{"formula": "InSnF3", "sg": "R-3, no. 148", "case": "against: Si", "xc": "G0W0 from r2SCAN", "calculated G0W0 band gap [eV]": 4.50}
{"formula": "SrMgPt", "sg": "Pnma", "case": "interstitial H", "xc": "r²SCAN", "H–host binding energy for a single guest atom [eV]": 0.10, "excess volume of the cell with one added H atom over the pristine cell [Å^3]": 5.1, "change in total magnetic moment of the cell on adding one H atom [μB]": 0.00}
{"formula": "strontium hydroxide", "sg": "Pnma, no. 62", "experiment": "formation enthalpy -959.4 kJ/mol (298 K)", "xc": "r2SCAN+rVV10", "E_f [eV/atom]": -2.0}
{"formula": "Li2TiMoO6", "sg": "R3, no. 146", "xc": "r2SCAN+rVV10", "atomic volume [A^3/atom]": 10}
{"formula": "calcium ferrite-type NaAlSiO4", "experiment": "NaAlSiO4 (P32): volume 13.44 Å³/atom (300 K, diffraction)", "xc": "r²SCAN", "atomic volume [A^3/atom]": 9}
{"formula": "(001) Ti2Ir3Au surface", "sg": "P4/nmm, no. 129", "xc": "r²SCAN", "electron work function [eV]": 5.2}
{"formula": "CoAl3O6", "sg": "R3, no. 146", "xc": "r2SCAN+U", "magnetic moment per atom [μ_B/atom]": 0.0}
{"formula": "LiMgCl3", "sg": "P21/m, no. 11", "xc": "HSE", "calculated band gap Eg [eV]": 6.9}
{"formula": "Cs3TlCl4", "sg": "Im-3m, no. 229", "xc": "r2SCAN+rVV10", "magnetic moment per atom [μ_B/atom]": 0.0}
{"formula": "LaAuAl4Ge2", "sg": "R-3m, no. 166", "xc": "r²SCAN", "mean specific surface energy of the Wulff polyhedron [J m-2]": 0.92, "dominant facet family's share of the equilibrium crystal shape (ECS) area [%]": 69, "flatness of the Wulff construction": 1, "elongation of the equilibrium crystal habit": 1.1, "Wadell sphericity of the Wulff polyhedron": 0.89, "formation energy of a 5 nm nanoparticle [eV/atom]": -0.385}
{"formula": "1.55-µm-thick AlGaAs2 layer doped at 1 × 10¹⁵ cm⁻³", "xc": "GGA-PBEsol", "mixing energy relative to the binary end members [meV per atom]": 4.4}
{"formula": "hcp Tc", "sg": "P63/mmc", "experiment": "density 11.46 g/cm³ (293 K, macroscopic), cohesive energy 678 kJ/mol, or 7.027 eV per atom (hcp, sublimation enthalpy at 298 K)", "xc": "GGA-PBE", "crystallographic density Dx [g/cm^3]": 11.26, "ΔE vs. competing phases [meV per atom]": 0, "E_coh per atom [eV/atom]": 6.91, "density of states at the Fermi level [per eV per atom]": 0.96}
{"formula": "OCH3/F-functionalized Si(111) (OCH3:F = 2:1, ε = +1%)", "xc": "LDA", "energy change upon grafting [eV per site]": -0.758, "ionisation potential Ip [eV]": 4.50}
{"formula": "(0001) OsRh2Ir2 surface", "sg": "P63/mmc, no. 194", "xc": "RPBE", "ΔE_N (RPBE) [eV]": 0.04, "ΔE_O (RPBE) [eV]": 0.59, "RPBE adsorption energy difference E_ads(N) − E_ads(O) [eV]": -0.55}
{"formula": "C center in Al15Ga33N48 at +2% lattice strain", "xc": "HSE (32% exact exchange) with Kumagai-Oba charge correction", "(+/−) transition level depth [eV]": 0.318, "correlation energy U of the defect center [eV]": 0.921}
{"formula": "(111) Ba2Pt surface", "sg": "Cmcm, no. 63", "xc": "GGA-PBE", "electron work function [eV]": 2.2}
{"formula": "GeNF", "sg": "R-3m", "case": "(11-26) surface", "xc": "r2SCAN+D4", "specific surface energy [J m-2]": 0.1}
{"formula": "TiPt3", "sg": "Pmmn, no. 59", "xc": "r²SCAN", "E_f [eV/atom]": -0.9}
{"formula": "Si: the Si(001) surface with 1 Al and 2 O added, structure da896a", "xc": "PBEsol", "energy relative to the starting structure [eV]": -1.54}
{"formula": "neighborite (sodium magnesium fluoride)", "experiment": "density 3.058 g/cm³ (neighborite, X-ray density)", "xc": "r²SCAN", "crystallographic density Dx [g/cm^3]": 3.12, "ΔE vs. competing phases [meV per atom]": -24, "E_coh per atom [eV/atom]": 4.60}
{"formula": "dilute solid solution of tin in copper at 425 °C", "xc": "PBEsol energies in the five-frequency model", "activation energy of diffusion of the solute [eV]": 1.80}
{"formula": "ZnBe2N2", "sg": "R-3m, no. 166", "xc": "HSE", "calculated band gap Eg [eV]": 1.7}
{"formula": "Ni3ZnN", "sg": "Pm-3m, no. 221", "xc": "r²SCAN", "magnetic moment per atom [μ_B/atom]": 0.0}
{"formula": "Mg3Zn4Ge4TeO18", "sg": "P3", "xc": "r²SCAN", "E_f [eV/atom]": -1.9}
{"formula": "Ba2Zn3O4Cl2", "sg": "I4/mmm, no. 139", "xc": "r²SCAN", "crystallographic density Dx [g/cm^3]": 4.72, "E_coh per atom [eV/atom]": 4.14}
{"formula": "MgNi2", "sg": "Fd-3m, no. 227", "experiment": "MgNi2 (P63/mmc): volume 13.29 Å³/atom (diffraction)", "xc": "r²SCAN", "atomic volume [A^3/atom]": 13}
{"formula": "ZrPd2", "sg": "I4/mmm, no. 139", "xc": "r²SCAN", "atomic volume [A^3/atom]": 17}
{"formula": "TcCoAl4", "sg": "F222", "xc": "r²SCAN", "calculated band gap Eg [eV]": 0.2}
{"formula": "CuAlO2, doped with 10^17.5 cm⁻³ Mg, grown at 1100 °C with anion share 0.8 and copper share 1", "xc": "r2SCAN", "remark": "in holes, at the solubility limit", "log10 of the doping limit in cm⁻³": 20.67}
{"formula": "(101) WPt surface", "sg": "P4/mmm, no. 123", "xc": "GGA-PBE", "specific surface energy [J m-2]": 2.2}
{"formula": "ordered Ba0.5Ca0.5Si", "sg": "Pmmn, no. 59", "xc": "GGA-PBE", "E_f [eV/atom]": -0.5}
{"formula": "cubic Laves phase LaPt2", "xc": "r²SCAN", "E_f [eV/atom]": -1.2}